Calculated properties

TiNbN2 (P4/mmm), -2% uniaxial strain along [100] by PBE → cell length c 4.333 Å, density 6.894 g/cm3, average nearest-neighbor distance 2.166 Å, shortest center-to-vertex distance in the Nb coordination polyhedron 2.166 Å, maximum first-shell bond length around niobium 2.167 Å, mean strain normal to the load axis 0.650 %
AgInTe2 (P-42_1m), +4.5% biaxial strain in the (100) plane by r2SCAN → cell length c 4.572 Å, density 6.597 g/cm3, average nearest-neighbor distance 2.863 Å, shortest center-to-vertex distance in the In coordination polyhedron 3.001 Å, maximum first-shell bond length around indium 3.139 Å, lattice strain Δd/d0 of the (100) planes -5.234 % [experiment: unstrained AgInTe2 (chalcopyrite, I-42d): density = 6.12 g/cm³ (X-ray)]
Ga3N8V3 (P-6), -0.8% uniaxial strain along [11-20] by PBEsol → cell length c 3.139 Å, density 4.388 g/cm3, average nearest-neighbor distance 1.788 Å, shortest center-to-vertex distance in the V coordination polyhedron 1.730 Å, maximum first-shell bond length around vanadium 1.865 Å, mean strain normal to the load axis 0.295 %
HfN4Si2 (R3m), -3% biaxial strain in the (11-20) plane by PBEsol → cell length c 14.34 Å, density 7.051 g/cm3, average nearest-neighbor distance 1.846 Å, shortest center-to-vertex distance in the Hf coordination polyhedron 1.963 Å, maximum first-shell bond length around hafnium 2.116 Å, lattice strain Δd/d0 of the (11-20) planes 3.284 %
CeAlGe (I41md), +1.5% uniaxial strain along [100] by PBEsol → cell length c 14.68 Å, density 6.113 g/cm3, average nearest-neighbor distance 2.694 Å, shortest center-to-vertex distance in the Al coordination polyhedron 2.434 Å, maximum first-shell bond length around aluminum 2.447 Å, mean strain normal to the load axis -0.458 % [experiment: unstrained CeAlGe (LaPtSi-type tetragonal, I41md): a = 4.292, c = 14.75 Å (single crystal, 250 K, single-crystal x-ray diffraction)]
B2SiV5 (I4/mcm), +0.8% biaxial strain in the (100) plane by r2SCAN → cell length c 10.79 Å, density 5.626 g/cm3, average nearest-neighbor distance 2.178 Å, shortest center-to-vertex distance in the Si coordination polyhedron 2.462 Å, maximum first-shell bond length around silicon 2.698 Å, lattice strain Δd/d0 of the (100) planes -0.346 % [experiment: unstrained B2SiV5 (T2, I4/mcm): a = 5.81, c = 10.79 Å (X-ray powder diffraction)]
AlKO6Ti2 (Pmm2) by PBEsol (remark: doubtful) → cell length c 4.597 Å
Ba2O9SrTi3 (P3m1), -1.5% biaxial strain in the (001) plane by PBE (remark: doubtful: the cells may differ in a second way, such as a distortion that only some of them made, so their differences needn't come from the stated change) → cell length c 7.005 Å, density 5.620 g/cm3, average nearest-neighbor distance 2.059 Å, shortest center-to-vertex distance in the Sr coordination polyhedron 2.691 Å, maximum first-shell bond length around strontium 2.951 Å, lattice strain Δd/d0 of the (001) planes -0.119 %
MgY2Ge2 (P4/mbm), -1.5% biaxial strain in the (100) plane by PBEsol → cell length c 4.126 Å, density 5.414 g/cm3, average nearest-neighbor distance 2.721 Å, shortest center-to-vertex distance in the Mg coordination polyhedron 2.812 Å, maximum first-shell bond length around magnesium 2.888 Å, lattice strain Δd/d0 of the (100) planes 1.100 %
Sc3GaO6 (R3), +3.6% uniaxial strain along [1-100] by LDA → cell length c 13.72 Å, density 4.571 g/cm3, average nearest-neighbor distance 1.994 Å, shortest center-to-vertex distance in the Sc coordination polyhedron 2.016 Å, maximum first-shell bond length around scandium 2.217 Å, mean strain normal to the load axis -1.227 %
GeNb3O8 (P4/mmm) by PBE (remark: doubtful) → cell length c 10.27 Å
As2MnO6 (P-31m), -0.8% uniaxial strain along [11-20] by PBE → cell length c 4.747 Å, density 5.118 g/cm3, average nearest-neighbor distance 1.902 Å, shortest center-to-vertex distance in the As coordination polyhedron 1.861 Å, maximum first-shell bond length around arsenic 1.869 Å, mean strain normal to the load axis 0.250 % [experiment: unstrained As2MnO6 (P-31m): a = 4.796, c = 4.692 Å (neutron powder diffraction)]
Al2O9Sc3Y (P3m1) by r2SCAN (remark: doubtful: two programs disagree under PBEsol) → cell length c 17.08 Å
Hf3N5Nb2 (R-3m), -0.5% uniaxial strain along [1-100] by r2SCAN → cell length c 38.92 Å, density 11.77 g/cm3, average nearest-neighbor distance 2.224 Å, shortest center-to-vertex distance in the Nb coordination polyhedron 2.228 Å, maximum first-shell bond length around niobium 2.236 Å, mean strain normal to the load axis 0.147 %
InPS4 (I-4), -1.5% biaxial strain in the (100) plane by r2SCAN → cell length c 8.911 Å, density 3.099 g/cm3, average nearest-neighbor distance 2.122 Å, shortest center-to-vertex distance in the S coordination polyhedron 2.046 Å, maximum first-shell bond length around sulfur 2.049 Å, lattice strain Δd/d0 of the (100) planes 1.070 % [experiment: unstrained InPS4 (tetragonal, I-4): c = 9 Å, density = 3.177 g/cm³ (calculated from X-ray cell)]
CaZn3O4 (R3m), -1.2% uniaxial strain along [11-20] by PBEsol → cell length c 32.73 Å, density 4.818 g/cm3, average nearest-neighbor distance 1.984 Å, shortest center-to-vertex distance in the Ca coordination polyhedron 2.120 Å, maximum first-shell bond length around calcium 2.263 Å, mean strain normal to the load axis 0.462 %
AlInN4Sc2 (I-4m2), +1.6% biaxial strain in the (100) plane by PBEsol → cell length c 8.883 Å, density 5.343 g/cm3, average nearest-neighbor distance 2.146 Å, shortest center-to-vertex distance in the In coordination polyhedron 2.217 Å, maximum first-shell bond length around indium 2.282 Å, lattice strain Δd/d0 of the (100) planes -1.222 %
BaMgAsF (P4/nmm) by r2SCAN (remark: doubtful) → cell length c 9.596 Å [experiment: a = 4.386, c = 9.592 Å (LaOAgS-type (1111) tetragonal, 293 K, powder XRD)]
Hg5Se4Te (I-4m2), +1% uniaxial strain along [100] by PBEsol → cell length c 30.65 Å, density 7.961 g/cm3, average nearest-neighbor distance 2.684 Å, shortest center-to-vertex distance in the Se coordination polyhedron 2.669 Å, maximum first-shell bond length around selenium 2.679 Å, mean strain normal to the load axis -0.371 %
Cd2SSe3Sn2 (R3m), +2% biaxial strain in the (10-10) plane by LDA → cell length c 39.72 Å, density 6.448 g/cm3, average nearest-neighbor distance 2.788 Å, shortest center-to-vertex distance in the Cd coordination polyhedron 2.684 Å, maximum first-shell bond length around cadmium 2.855 Å, lattice strain Δd/d0 of the (10-10) planes -2.159 %
ordered Mg0.5Zn0.5O (R-3m), +1% uniaxial strain along [1-100] by PBEsol → cell length c 14.59 Å, density 5.270 g/cm3, average nearest-neighbor distance 2.109 Å, shortest center-to-vertex distance in the O coordination polyhedron 2.100 Å, maximum first-shell bond length around oxygen 2.163 Å, mean strain normal to the load axis -0.261 %
As2Cl12Cs4Mn (R-3m), +1.5% uniaxial strain along [1-100] by PBEsol → cell length c 35.36 Å, density 3.527 g/cm3, average nearest-neighbor distance 2.645 Å, shortest center-to-vertex distance in the Cl coordination polyhedron 2.333 Å, maximum first-shell bond length around chlorine 2.744 Å, mean strain normal to the load axis -0.332 %
K4PtNi (R-3m), -1% uniaxial strain along [1-100] by PBEsol → cell length c 26.44 Å, density 3.168 g/cm3, average nearest-neighbor distance 3.228 Å, shortest center-to-vertex distance in the Ni coordination polyhedron 3.270 Å, maximum first-shell bond length around nickel 3.373 Å, mean strain normal to the load axis 0.347 %
Co3GePtSi3 (R3), +1.5% biaxial strain in the (11-20) plane by PBE → cell length c 8.215 Å, density 8.858 g/cm3, average nearest-neighbor distance 2.380 Å, shortest center-to-vertex distance in the Si coordination polyhedron 2.355 Å, maximum first-shell bond length around silicon 3.058 Å, lattice strain Δd/d0 of the (11-20) planes -1.394 %